Formula; Symmetry; System; lab value; Method; Remark; Result
Li2TiN2; P-3m1; -; -; DFT-HSE06; -; theoretical minimum direct energy gap 2.59 eV
Zn3P2F2; P2, #3; -; -; DFT-HSE06; -; theoretical minimum direct energy gap 1.88 eV
CuMgSmAs2; P6_3mc, #186; -; -; DFT-r2SCAN; 4f levels left out; theoretical minimum direct energy gap 1.38 eV
LaBi2O4Cl; R-3m; -; LaBi2O4Cl (P21/c): band gap = 2.79 eV (powder, optical absorption edge); DFT-HSE06; -; theoretical minimum direct energy gap 4.14 eV
BaP2O5F2; C2, #5; -; -; DFT-r2SCAN; -; theoretical minimum direct energy gap 6.28 eV
CaAgF3; R3c, #161; -; -; DFT-HSE06; -; theoretical minimum direct energy gap 4.41 eV
NaKTe; Pnma, #62; -; -; HSE06+D3; -; "theoretical minimum direct energy gap 3.13 eV; density 3.38 g cm⁻³; decomposition energy ΔEd (compound minus competing phases) -62 meV per atom"
Bi2CaBr2; P-3m1, #164; -; -; DFT-HSE06; -; theoretical minimum direct energy gap 1.00 eV
ZrGe2O6; R3, #146; spin polarization neglected; -; r2SCAN+rVV10; -; theoretical minimum direct energy gap 4.61 eV
BaKN; F-43m, #216; -; -; DFT-HSE06; -; theoretical minimum direct energy gap 1.69 eV
CaPO3F; C2/m, #12; -; -; DFT-r2SCAN; -; theoretical minimum direct energy gap 6.48 eV
ZrSeS; P3m1, #156; -; -; DFT-HSE06; -; theoretical minimum direct energy gap 2.05 eV
Pt2SeBr2; I-4m2, #119; -; -; DFT-HSE06; -; theoretical minimum direct energy gap 2.28 eV
LiAgBr2; P4/mmm; -; -; DFT-HSE06; -; theoretical minimum direct energy gap 4.17 eV
HgSi2O4; F-43m, #216; -; -; DFT-HSE06; -; theoretical minimum direct energy gap 5.04 eV
GaTeCl; Pnnm, #58; -; -; DFT-HSE06; -; theoretical minimum direct energy gap 3.17 eV
PbGeO3; R-3; -; -; DFT-HSE06; -; theoretical minimum direct energy gap 4.53 eV
LuKS2; R-3m, #166; -; -; DFT-HSE06; -; theoretical minimum direct energy gap 4.21 eV
cubic ZrCaF6; Fm-3m, #225; -; -; DFT-HSE06; -; theoretical minimum direct energy gap 9.26 eV
K2NbO4H; Cm, #8; -; -; DFT-r2SCAN; -; theoretical minimum direct energy gap 2.99 eV
MoVNaO6; Pc, #7; -; -; DFT-r2SCAN; -; theoretical minimum direct energy gap 2.28 eV
Cs2KScF6; Fm-3m; -; -; DFT-HSE06; -; theoretical minimum direct energy gap 9.17 eV
GaOBr; Pmmn; -; -; DFT-HSE06; -; theoretical minimum direct energy gap 4.18 eV
ScSrHO2; P4/mbm, #127; -; -; DFT-HSE06; -; theoretical minimum direct energy gap 4.21 eV